1. PdGe (P213): PBEsol cell volume per atom 15 Å³ per atom; vs lab value: PdGe (Pnma): volume 15.75 Å³/atom (diffraction)
2. Bi3 K1 Mg4 (R$\bar{3}$m): PBEsol+D3 cell volume per atom 31 Å³ per atom
3. C2 Si1 Ti1 (P6$_3$mc), -3% biaxial strain in the (10-10) plane: PBEsol cell volume per atom 11 Å³ per atom
4. P1 Pt3 Y1 (P4mm), -3% biaxial strain in the (001) plane: MS-PBEl cell volume per atom 16 Å³ per atom
5. RbIBr2 (P63/mmc): HSE06 cell volume per atom 56 Å³ per atom
6. Al2 Ga1 N3 (Imm2), at 6 GPa: PET-MAD-S 1.6 (machine-learned potential) cell volume per atom 10 Å³ per atom
7. half-Heusler ZrRhBi, -1% biaxial strain in the (001) plane: MACE-MPA-0+D3(BJ) (machine-learned potential) cell volume per atom 21 Å³ per atom
8. YScV2O8 (I-4): r2SCAN cell volume per atom 11 Å³ per atom
9. As1 Ge1 Ru2 Y1 (I4mm): MACE-MPA-0 (machine-learned potential) cell volume per atom 18 Å³ per atom
10. Fe1 Ni1 Pt2 (P4/mmm), -1.5% uniaxial strain along [001]: OFR2 cell volume per atom 13 Å³ per atom
11. H6 Ir1 K2 Na1 (Fm$\bar{3}$m), +1.6% biaxial strain in the (110) plane: r2SCAN cell volume per atom 13 Å³ per atom
12. Mg1 Pb1 S4 Sn1 Zn1 (P2/m), -1.2% uniaxial strain along [010]: PBEsol cell volume per atom 20 Å³ per atom
13. Ca2 F1 Sb1 (Pmmn): PET-MAD-S 1.6 (machine-learned potential) cell volume per atom 25 Å³ per atom
14. Ag1 Ba1 Ge1 Na1 Se4 (I$\bar{4}$): SevenNet-0 (machine-learned potential) cell volume per atom 29 Å³ per atom
15. NiSe$_2$ (nickel diselenide) (P$\bar{3}$m1): r2SCAN+rVV10 cell volume per atom 18 Å³ per atom; vs lab value: NiSe2 (Pa-3): volume 17.67 Å³/atom (diffraction)
16. CsRbAsBr5 (Imm2): r2SCAN cell volume per atom 39 Å³ per atom
17. Cr1 Ta4 (I4/m): PET-OMat-S (machine-learned potential) cell volume per atom 17 Å³ per atom
18. LiAlO2 (I-42d): vdW-DF cell volume per atom 11 Å³ per atom; vs lab value: LiAlO2 (P41212): volume 10.43 Å³/atom (345 K, diffraction)
19. Bi3 I1 O4 (P4/mmm): OFR2 cell volume per atom 19 Å³ per atom
20. C3 Ge1 Pb3 Sn1 (Cm): r2SCAN+SOC cell volume per atom 21 Å³ per atom
21. Ag1 Mg1 Sc1 Te3 (Cm): r2SCAN cell volume per atom 34 Å³ per atom
22. Cu$_2$ZnSiSe$_4$ (copper zinc silicon selenide) (Pmn2$_1$): PBEsol cell volume per atom 21 Å³ per atom
23. Au5 Sn1 (C2): mBEEF cell volume per atom 18 Å³ per atom; vs lab value: Au5 Sn1 (R32): volume 17.88 Å³/atom (diffraction)
24. ordered Sc$_{0.5}$Al$_{0.5}$N (P$\bar{4}$m2), +1% biaxial strain in the (110) plane: AM05 cell volume per atom 12 Å³ per atom